Compound	Symmetry	System	observed	Method	Remark	Result
MnCaO2	C2/m	-	-	DFT-PBE	-	maximum spin magnetic moment on a single atom 4.419 μ_B
FeLiPO4	Pnma	+1.5% [100] uniaxial strain, lateral dimensions fixed	unstrained FeLiPO4 (olivine, Pnma): ordered moment 3.93 μB (single crystal, for Fe, 10 K, single-crystal neutron diffraction)	BLYP	not the ground state	maximum spin magnetic moment on a single atom 3.612 μ_B
KCrS2	R-3m	spins alternating (0001) planes	KCrS2 (R-3m): ordered moment 3.04 μB (for Cr, by neutron scattering)	WC	-	maximum spin magnetic moment on a single atom 3.125 μ_B
ordered MnZr0.5Ti0.5O3	R3	+1.2% (0001) biaxial strain	-	DFT-PBEsol	not the ground state	maximum spin magnetic moment on a single atom 3.972 μ_B; strain energy 2.936 meV/atom; avg. in-plane stress (+ = tension) 3.532 GPa
NiFeO2	P4/mmm	-	-	DFT (LDA)	-	maximum spin magnetic moment on a single atom 3.739 μ_B
GeCrTe3	-	freestanding sheet	-	DFT-PBE	-	maximum spin magnetic moment on a single atom 3.460 μ_B
V2HgP4O14	P-1	-1% (010) biaxial strain	-	DFT-PBE	-	maximum spin magnetic moment on a single atom 1.409 μ_B
FeCdMg6O8	P4/mmm	-0.5% (001) biaxial strain	-	DFT-PBE	-	maximum spin magnetic moment on a single atom 3.543 μ_B; strain energy 0.535 meV/atom; avg. in-plane stress (+ = tension) -1.075 GPa
CrLaO3	Pnma	-	ordered moment 2.8 μB (powder, for Cr, neutron diffraction)	DFT (r2SCAN)	not the ground state	maximum spin magnetic moment on a single atom 2.405 μ_B
V2Sb2Ga2O9	Pbam	-	-	PBE+U	-	maximum spin magnetic moment on a single atom 1.860 μ_B
MnSeO4	Pnma	-	ordered moment 4.95 μB (β, ZnSO4 type, for Mn, 5 K, neutron diffraction)	PBE+U	-	maximum spin magnetic moment on a single atom 4.630 μ_B
Cs4LiFeBr8	P4/mmm	+4.5% biaxial strain in the (001) plane	-	DFT-PBEsol	-	maximum spin magnetic moment on a single atom 2.568 μ_B; strain energy 6.427 meV/atom; avg. in-plane stress (+ = tension) 0.562 GPa
RuNbO4	Cmmm	at 5 GPa	-	BLYP	doubtful	maximum spin magnetic moment on a single atom 0.264 μ_B
Ca3ScCrO6	R-3c	-	-	PBE+U	-	maximum spin magnetic moment on a single atom 2.850 μ_B
MnCrCdO4	C2/c	sheared by +3.6% between the [100] and [010] axes	-	AM05	-	maximum spin magnetic moment on a single atom 3.571 μ_B
FeVCl6	-	freestanding sheet	-	RPBE	-	maximum spin magnetic moment on a single atom 3.774 μ_B
Ti3WO8	C2/m	-	-	DFT (r2SCAN)	-	maximum spin magnetic moment on a single atom 0.917 μ_B
ordered Cd2MnS1.5Se1.5	P3m1	-	-	DFT-PBEsol	-	maximum spin magnetic moment on a single atom 4.203 μ_B
CoSbO3	P4mm	+1.6% (001) biaxial strain	-	rev-vdW-DF2	-	maximum spin magnetic moment on a single atom 2.548 μ_B; strain energy 4.031 meV/atom; avg. in-plane stress (+ = tension) 3.307 GPa
TaPb2FeO6	Fm-3m	-	TaPb2FeO6 (alloy, R3m): ordered moment 3.08 μB (for Fe, 10 K, neutron powder diffraction)	DFT (LDA)	-	maximum spin magnetic moment on a single atom 3.920 μ_B
GaTiLa2O6	P4/mmm	at 10 GPa	-	hybrid DFT (HSE06)	-	maximum spin magnetic moment on a single atom 0.443 μ_B
SnMnCl6	R3	+3% (0001) biaxial strain, out-of-plane dimension fixed	-	DFT (r2SCAN)	-	maximum spin magnetic moment on a single atom 4.420 μ_B
NiAg3Na3O4	P63mc	-	-	DFT (r2SCAN)	-	maximum spin magnetic moment on a single atom 1.770 μ_B
Mo3TaS5Se3	P3m1	+2% (0001) biaxial strain	-	rev-vdW-DF2	doubtful	maximum spin magnetic moment on a single atom 0.197 μ_B